DFT results

Task: estimate the LDA+SOC result for As2SSe2 in C2/m (external pressure of 0.5 GPa).
Answer: reciprocal of the direction-averaged inverse hole effective mass 0.416 m_0

Task: estimate the PBEsol+DMFT result for La2Ni4CoSi3 in P-4m2 (shear strain of +5.4% between the [100] and [001] directions).
Answer: largest persistent d-electron local moment in the paramagnet 1.462 μ_B and largest instantaneous d-shell magnetic moment 1.804 μ_B

Task: estimate the PBEsol result for strontium molybdate in I41/amd.
Answer: V/N 16.6 A^3/atom
In the lab, SrMoO4 (I41/a) shows a volume of 14.59 Å³/atom (diffraction).

Task: estimate the mBEEF result for TaSeS in R3m (R3m order with 25% unlike pairs) (remark: doubtful: it includes the strain energy of another functional's geometry).
Answer: enthalpy of formation -0.88 eV per atom

Q: What does HISS give for C18H16N2O4 in P-1 (external pressure of 1.5 GPa)?
A: The calculated E_gap is 3.65 eV.

Task: estimate the PBEsol result for Mn2Co3Ge in P-3m1.
Answer: V/N 11.2 A^3/atom

Q: What does r2SCAN+D3(BJ) give for NbMo3Se7Te in P3m1 (-2% biaxial strain in the (0001) plane)?
A: The V/N is 20.7 A^3/atom.

Task: estimate the rVV10 result for C28H26N4S4 in P-1 (external pressure of 4.5 GPa) (remark: doubtful: the cell isn't fully relaxed; without LO-TO splitting).
Answer: highest phonon wavenumber at q = 0 (without LO–TO splitting) 3070 cm⁻¹